* RhGa3 in P42/mnm, no. 136: r2SCAN meta-GGA mean atomic volume 17.3 Å³/atom; vs experimental value: RhGa3 (Cmc21): volume 15.56 Å³/atom (diffraction)
* MgScRuIrZn2 in P1: DFT (PBEsol) mean atomic volume 15.0 Å³/atom
* Ti7NbMo2Ni2 in I4mm, no. 107: HSE06 hybrid DFT mean atomic volume 15.3 Å³/atom
* scheelite-type BaWO4: mBEEF mean atomic volume 17.3 Å³/atom
* Lu4S5O3 in Cm: HSE06 hybrid DFT mean atomic volume 19.0 Å³/atom
* InAl2GaP3As in Pm, no. 6: GFN1-xTB (tight binding) mean atomic volume 22.8 Å³/atom
* Ti3Se4STe in Cm, no. 8: rev-vdW-DF2 mean atomic volume 22.1 Å³/atom
* CaMgAg4Au in I-4m2, no. 119: BEEF-vdW mean atomic volume 21.0 Å³/atom
* V2Ni3 in Cmcm, no. 63: MACE-MPA-0 (machine-learned potential) mean atomic volume 11.8 Å³/atom
* Ba4AgP in P2/m: PET-MAD-S 1.6 (machine-learned potential) mean atomic volume 49.9 Å³/atom
* Ba2Cu3AgO4 in C2/m, no. 12: DFT (PBEsol) mean atomic volume 16.6 Å³/atom
* ScBiO4 in Cmmm, no. 65: DFT (PBEsol) mean atomic volume 12.9 Å³/atom
* Ca2LaIr in Pnma: vdW-DF-cx mean atomic volume 28.8 Å³/atom
* Al2B3As3Sb2 in Imm2: r2SCAN+D3(BJ) mean atomic volume 18.9 Å³/atom
* LaVO4 in P4/nbm, no. 125: DFT (PBEsol) mean atomic volume 13.1 Å³/atom; vs experimental value: LaVO4 (P21/c): volume 13.91 Å³/atom (diffraction)
* Zr2In3 in P4/m: PET-OMat-S (machine-learned potential) mean atomic volume 22.5 Å³/atom